Compound & Symmetry & System & Theory & Remark & Result & measured \\
\hline
Ta3Te4 & C2/m, #12 & - & DFT-PBEsol & - & average DOS within approximately ±0.2 eV of the Fermi level 0.508 states/eV per atom & - \\
MnTe & P63/mmc, #194 & ε_[11-20] = -2%, uniaxial & HSEsol & not the ground state & net magnetic moment μ 2.3 μB/atom & - \\
Na4Mn5O12 & P-3, #147 & - & PBE+U & - & net magnetic moment μ 0.7 μB/atom & - \\
WMoP2I2 & P-6m2, #187 & - & rev-vdW-DF2 & - & unit-cell edge length a 3.374 Å; c-axis length 12.37 Å; crystal density 8.110 g/cc; mean nearest-neighbor separation 2.626 Å & - \\
WMo7N8 & Cm & - & DFT-PBE & - & cell volume per atom 10 Å³/atom & - \\
GaInAlN3 & C2/m, #12 & - & PET-OMat-S+D3(BJ) (machine-learned potential) & - & Hill-averaged shear modulus GH 115.2 GPa; isotropic Young's modulus in the Voigt–Reuss–Hill (VRH) scheme 288.1 GPa; Poisson's ratio from the Hill-averaged bulk and shear moduli 0.251; polycrystalline P-wave velocity 7.076 km/s; polycrystalline transverse sound velocity 4.081 km/s; elastic-constant Debye temperature TD 623.1 K & - \\
CaCu5-type LaNi5 & - & biaxially strained by +1% in the (0001) plane & DFT (LDA) & - & net magnetic moment μ 0.2 μB/atom & - \\
AlGaAs2 & Cm & - & GFN1-xTB (tight binding) & - & cell volume per atom 23 Å³/atom & - \\
PtCuGa & F-43m, #216 & - & DFT-PBEsol & - & crystal density 11.76 g/cc; mean nearest-neighbor separation 2.469 Å; unit-cell edge length a 5.703 Å; avg. NN distance at the Ga site (4 neighbors) 2.469 Å & - \\
Ti2CoCu & P4/mmm, #123 & biaxially strained by +1% in the (100) plane & DFT-r2SCAN & - & calculated electronic band gap 0.0 eV & - \\
In2AlN3 & Cmc21, #36 & - & PW91 & - & cell volume per atom 14 Å³/atom & - \\
fluorite-type CoSi2 & Fm-3m, #225 & biaxially strained by +0.8% in the (110) plane & DFT-PBE & - & average DOS within approximately ±0.2 eV of the Fermi level 0.338 states/eV per atom; average Fermi velocity 7.504 10⁵ m/s & - \\
PbSnHfZrO6 & F-43m, #216 & same cell size and shape as PbSnHfTiO6 & DFT-PBEsol & - & mean nearest-neighbor separation 2.162 Å; avg. NN distance at the Zr site (6 neighbors) 2.010 Å & - \\
ZrSnS4 & P3m1, #156 & sheared by +3% between the [1-100] and [0001] axes & PBE+D3(BJ) & - & mean nearest-neighbor separation 2.564 Å; shortest Sn–neighbor distance in the first coordination shell 2.570 Å; longest Sn–neighbour distance in the first coordination sphere 2.580 Å & - \\
Sr2TiNbSe6 & P4/mmm, #123 & - & PW91 & - & formation energy per atom -1.2 eV per atom & - \\
Sn2Ge3Te5 & Cm, #8 & (001)-plane biaxial strain: +2.4%, cell clamped out of plane & TASK & - & calculated lowest direct band-gap energy E_dir 0.878 eV & - \\
TlO4Cl & F-43m & +2.25% biaxial strain in the (110) plane & DFT (LDA) & - & total energy per atom referenced to zero strain 2.218 meV atom⁻¹; mean in-plane stress σ∥ (positive = tensile) 0.898 GPa & - \\
InSe & - & free-standing 2D crystal, under an in-plane biaxial strain of +1.5% & DFT-PBE & - & mean nearest-neighbor separation 2.699 Å; out-of-plane distance between the outermost atoms 5.312 Å; shortest In–neighbor distance in the first coordination shell 2.699 Å; longest In–neighbour distance in the first coordination sphere 2.833 Å & - \\
Co2Au3In3 & P3m1 & +1.5% uniaxial strain along [0001] & rVV10 & - & average DOS within approximately ±0.2 eV of the Fermi level 0.653 states/eV per atom; spin polarisation near the Fermi level -29.10 %; largest local magnetic moment (spin contribution) 1.766 Bohr magnetons; stress along the uniaxial loading direction (positive for tension) 0.152 GPa & - \\
SnSiO4 & P21 & at 7.5 GPa & PBE+D3(BJ) & - & calculated lowest direct band-gap energy E_dir 2.951 eV & - \\
YScO3 & P3m1, #156 & - & PBE0 & - & calculated electronic band gap 6.1 eV & YScO3 (phase not stated): band gap = 5.8 eV (film, co-sputtered on Ge) \\
B3AlP3As & P3m1 & - & DFT (LDA) & doubtful: it includes the strain energy of another functional's geometry & formation energy per atom -0.2 eV per atom & - \\
BeCd2ZnSe4 & Pmm2, #25 & - & DFT (LDA) & - & hole eff. mass (directional harmonic avg.) 0.213 mₑ & - \\
PbSe & - & sheet, +1.2% biaxial strain in its plane & DFT-PBE & - & CBM depth below vacuum 3.2 eV & - \\
ReNb & Pm-3m, #221 & at a pressure of 4 GPa & DFT-PBE & - & bulk elastic modulus 286 GPa & - \\
Al2NP & R3m & +1.6% uniaxial strain along [1-100], other dimensions held & DFT-r2SCAN & - & total energy per atom referenced to zero strain 2.484 meV atom⁻¹; stress along the uniaxial loading direction (positive for tension) 3.274 GPa & - \\
AlGa2N3 & Cc, #9 & - & revPBE+D3(BJ) & doubtful: it includes the strain energy of another functional's geometry & formation energy per atom -0.9 eV per atom & - \\
WVS2Se2 & P3m1, #156 & biaxially strained by +1% in the (0001) plane & SCAN & - & average DOS within approximately ±0.2 eV of the Fermi level 0.125 states/eV per atom; spin polarisation near the Fermi level -57.39 %; largest local magnetic moment (spin contribution) 1.013 Bohr magnetons & - \\
W2MoO9 & Cmmm, #65 & biaxially strained by +3.6% in the (001) plane & DFT-PBE & - & mean in-plane stress σ∥ (positive = tensile) 13.54 GPa & - \\
Zr2SSe3 & - & free-standing 2D crystal & DFT-HSE06 & - & ionization potential 6.1 eV & - \\
GaP & - & - & DFT-PBE & without LO-TO splitting & highest phonon wavenumber at q = 0 (without LO–TO splitting) 345 cm^-1 & highest zone-centre phonon = 364.8 cm⁻¹ (far-infrared ellipsometry) \\
NiAs-type TiAs & P63/mmc, #194 & biaxially strained by -0.8% in the (0001) plane & DFT (LDA) & - & cell volume per atom 17 Å³/atom & - \\